Co$_{2}$In$_{4}$Mn in P4/mmm, tetragonal
functional: r²SCAN
shear modulus: 52 GPa
modulus of elasticity: 129 GPa

MnNi15Ge4 in P4/mmm
functional: r²SCAN
ρ: 9.19 g/cm^3
decomposition energy ΔE$_{d}$ (compound minus competing phases): 9 meV/atom
cohesive energy per atom: 4.65 eV/atom
total density of states (TDOS) at E$_{F}$: 0.56 per eV per atom

PdTmZn in P$\bar{6}$2m, hexagonal, (10$\bar{1}$0) surface plane
functional: r²SCAN
γ$_{surf}$: 1.36 J/m^2

Ba4SrO5 in I4/m
functional: HSE06
calculated band-gap energy: 3.49 eV

SrSn3O2F10 in C2/m
functional: r²SCAN
cell volume per atom: 14.4 A^3/atom

MgSiAsP in Cc, temperature: 600, bands: hse06, carriers: electrons, doping: 19
functional: strained cells' levels (r2SCAN, without spin-orbit coupling)
deformation potential constant E$_{1}$ for electrons: 3.2 eV

BaLu$_{2}$O$_{4}$ in Pnma, orthorhombic
functional: strained cells' stresses (r2SCAN)
longitudinal elastic stiffness given to AMSET: 230 GPa

FeVSbO6 in P42nm
functional: derived from displacements and Berry phases for the dielectric response (r2SCAN+U)
average frequency of the IR-active modes: 194 cm⁻¹

SnNb2O6 in C2/c
functional: derived from AMSET without the carriers' screening of phonons (r2SCAN's bands fitted to HSE06's, with spin-orbit coupling), and from the phonons' Boltzmann equation (r2SCAN)
figure of merit zT at 900 K and optimal hole doping, with κ$_{l}$ scaled from its 300 K value: 0.148

Ag$_{2}$CdSiTe$_{4}$ in I$\bar{4}$2m, tetragonal
functional: r²SCAN
high-frequency dielectric constant ε$_{∞}$: 9.36

stannite copper manganese tin sulfide in I$\bar{4}$2m, tetragonal
functional: r²SCAN
maximum local magnetic moment: 4.16 μ_B
magnetization: 0.00 T
energy change from FM to the most stable non-FM ordering: -11 meV per magnetic atom
observed: ordered moment = 4.28 μB (single crystal, for Mn, 2 K, single-crystal neutron diffraction), saturation moment per atom = 0.5875 μB (in a saturating field, 1.4 K, vibrating-sample magnetometry)

calcium orthostannate in Pbam, orthorhombic, (011) surface plane
functional: r²SCAN
γ$_{surf}$: 1.38 J/m^2

GaO$_{6}$SbSr$_{2}$ in R$\bar{3}$, rhombohedral, (10$\bar{1}$4) surface plane
functional: r²SCAN
γ$_{surf}$: 1.41 J/m^2

Ti3N2 in R-3c
functional: r²SCAN
ΔE$_{f}$: -1.63 eV/atom

γ-yttrium disilicate in P2$_{1}$/c, monoclinic
functional: r²SCAN
static relative permittivity: 9.2

HfPbS$_{3}$ in Pnma, orthorhombic, temperature: 300, carriers: electrons, doping: 19
functional: r²SCAN
ratio of the maximum n-type power factor along the best axis to the worst-axis power factor at the same carrier concentration (AMSET, 300 K): 43.8
zT_max (n-type, 300 K, assumed κ$_{lat}$): 0.15
deformation potential constant E$_{1}$ for electrons: 2.2 eV
high-frequency dielectric constant used as input to AMSET: 8.1

AgInSnS4 in P4122, temperature: 300, grain: 20
functional: r²SCAN
r2SCAN Boltzmann-transport lattice thermal conductivity κ$_{l}$ along the best-conducting direction at room temperature: 2.24 W/m·K
lattice contribution to the thermal conductivity at room temperature (directional average, single isotope per element, r2SCAN + BTE): 2.09 W/m·K
four-phonon contribution to the total scattering rate of heat-carrying phonons at room temperature (BTE, r2SCAN): 9.0 %
Λ$_{50}$ at room temperature (phonon BTE, r2SCAN): 70.6 nm
κ$_{L}$ along a at room temperature (BTE, r2SCAN): 2.01 W/m·K
BTE-calculated b-direction phonon thermal conductivity κ$_{ph}$ at room temperature in r2SCAN: 2.01 W/m·K

As$_{2}$MnO$_{6}$ in P$\bar{3}$1m, trigonal
functional: HSE06
remark: without scattering by spins
κ$_{lat}$ (a axis, 300 K, HSE06 BTE): 17.91 W/m·K
phononic thermal conductivity κ$_{ph}$ parallel to the crystallographic b axis at room temperature from the BTE at the HSE06 level: 17.91 W/m·K
HSE06 κ$_{ph}$(300 K) along the crystallographic c axis from the Peierls–Boltzmann equation: 6.13 W/m·K
Tr(κ$_{L}$)/3 of the isotope-pure crystal at room temperature from the phonon Boltzmann equation with HSE06: 14.01 W/m·K
lattice thermal conductivity along the most conductive direction at room temperature from the Boltzmann transport equation with HSE06: 17.91 W/m·K

I$_{5}$InSn$_{2}$ in I4/mcm, tetragonal, (111) surface plane
functional: r2SCAN+rVV10
γ$_{surf}$: 0.23 J/m^2

LaMoO$_{4}$ in C2/c, monoclinic
functional: HSE06
cell volume per atom: 13.7 A^3/atom

Ag2MoO4 in Fd-3m
functional: r²SCAN
ρ: 6.20 g/cm^3
decomposition energy ΔE$_{d}$ (compound minus competing phases): -24 meV/atom
cohesive energy per atom: 4.55 eV/atom
observed: density = 6.18 g/cm³

Ga$_{4}$Ni$_{4}$Y$_{3}$ in Immm, orthorhombic
functional: r2SCAN, Reuss's bound at 300 K
r2SCAN Reuss-averaged bulk modulus at room temperature: 102.7 GPa

Co$_{3}$Li$_{4}$O$_{16}$Sb$_{2}$Sn$_{3}$ in Cm, monoclinic
functional: r2SCAN+U+rVV10
maximum local magnetic moment: 2.57 μ_B
magnetization: 0.00 T
energy change from FM to the most stable non-FM ordering: -4 meV per magnetic atom

Rh$_{4}$Sb$_{12}$Sn in Im$\bar{3}$, cubic
functional: r²SCAN
spin polarization P of the electric current (P < 0 for minority spin): 0.00 %
lowest Drude plasma frequency in any crystal direction: 2.86 eV
maximum directional plasma frequency ω$_{p}$,max: 2.86 eV
ρλ: 32.1 10⁻¹⁶ Ω m²
best-axis ρλ product: 32.1 10⁻¹⁶ Ω m²
resistivity times electron mean free path along the axis where the product is largest: 32.1 10⁻¹⁶ Ω m²